Formula  Symmetry  Case  Theory  Remark  Result  measured
AlTlCu2Se3S  P1  -  PBEsol  -  bulk modulus B_0 66 GPa  -
PtWZr6  I4/mmm  -2.4% [110] uniaxial strain  GAM  -  cell volume per atom 21.0 Å³ per atom  -
FeRuTiGe  F-43m  +3% [001] uniaxial strain  r²SCAN  without LO-TO splitting  highest-frequency Γ mode without LO–TO splitting 275 1/cm  -
L12 Pd3Ti  Pm-3m  -  LDA  -  average DOS within approximately ±0.4 eV of the Fermi level 0.937 states/eV per atom  -
Sn2PtS4Se2  P3m1  -  PET-OMat-S+D3(BJ) (machine-learned potential)  -  bulk modulus B_0 45 GPa  -
TiAgAl2  P4mm  -  PBEsol+SOC  -  average DOS within approximately ±0.2 eV of the Fermi level 0.510 states/eV per atom; Fermi velocity averaged over the Fermi surface 3.903 10⁵ m/s  -
BaAl2O4 (barium aluminate)  P6322  strained +1.8% in shear between [1-100] and [0001]  PET-OMAD-S (machine-learned potential)  -  strain energy E_s 0.205 meV/atom; shear component of the stress tensor 0.287 GPa  -
AlPS4 (aluminum thiophosphate)  I-4  +1.5% equibiaxial strain in (001), other strain components zero  rSCAN  -  strain energy E_s 1.391 meV/atom; average of the two in-plane principal stresses (tension taken as positive) 0.717 GPa  -
SrCsAs  P4/nmm  -  HSE06  -  calculated direct gap E_g,dir 1.810 eV  -
Ca2P2O7 (calcium pyrophosphate)  C2/m  -  r²SCAN+D3(BJ)  -  cell volume per atom 12.9 Å³ per atom  Ca2P2O7 (P41): volume = 12.27 Å³/atom (diffraction)
Rb2SeF4Br2  I4/mmm  -  SCAN0  -  calculated direct gap E_g,dir 3.653 eV  -
Ni5AuSn6  R-3  at 4 GPa  PET-OMat-S (machine-learned potential)  -  minimum optical phonon frequency ω_min at the Γ point (imaginary modes negative) 68.21 1/cm  -
HfNb2C2N  P3m1  -  PBEsol  without LO-TO splitting  highest-frequency Γ mode without LO–TO splitting 633 1/cm  -
B2NP  Pmn21  -  PET-OMat-S (machine-learned potential)  -  ΔH_f -0.36 eV per atom  -
Be2Ge2P3Sb  C2  -  SCAN  -  ΔH_f -0.20 eV per atom  -
PtBa4P  P2/m  -1% isotropic strain within the (010) plane  rMGGAC  -  calculated E_gap 0.00 eV  -
LiCa2NS  P4/mmm  -  PBEsol  -  Debye temperature from elastic constants 566.6 K  -
ordered Mg0.5Cd0.5Te  P-4m2  +2.4% isotropic strain within the (001) plane  r²SCAN  -  lattice strain Δd/d_0 of the (001) planes -3.365 %  -
BiTlLi2I4Br2  P1  -  HSE06  -  calculated E_gap 3.13 eV  -
TaLi3SSe3  R3m  -  SG4  doubtful  electron effective mass 1.73 mₑ  -
CdPb3Se4  C2/m  -  r²SCAN  -  harmonic mean of the directional hole effective masses 0.251 mₑ  -
Zn2TlKF6  Fm-3m  -  WC  doubtful  harmonic mean of the directional hole effective masses 1.399 mₑ  -
Ti3C2N  P-3m1  -  r²SCAN  -  bulk resistivity at room temperature 12.4 μΩ cm  -
Hf3MoZr2C2N4  Amm2  -  PBEsol  -  total magnetic moment per atom 0.04 μB per atom  -
Cd4MgSe3S2  C2  -  vdW-DF3-opt2  -  calculated E_gap 0.92 eV  -
MnP-type nickel monosilicide  Pnma  +2% equibiaxial strain in (100), other strain components zero  PBEsol  -  strain energy E_s 11.66 meV/atom; average of the two in-plane principal stresses (tension taken as positive) 7.421 GPa  -
SrNiGeZn2  Cmcm  -  MACE-MPA-0 (machine-learned potential)  -  ΔH_f -0.31 eV per atom  -
chalcostibite copper antimony disulfide  Pnma  +2.4% isotropic strain within the (100) plane  r²SCAN  -  d_max from S to its first coordination shell 2.422 angstrom; lattice strain Δd/d_0 of the (100) planes -0.831 %  -
Cd3GeN  Pm-3m  cell parameters taken from Mg3GeN  TM  -  average DOS within approximately ±0.2 eV of the Fermi level 0.397 states/eV per atom  -
Pt2YCa  Amm2  -  PBEsol  -  bulk modulus B_0 89 GPa  -
PbCaTe2  R-3m  -  r²SCAN  -  cell volume per atom 34.0 Å³ per atom  -
Nb2PdS4Se2  C2/m  +0.5% [010] uniaxial strain  r²SCAN  -  average DOS within approximately ±0.2 eV of the Fermi level 0.166 states/eV per atom  -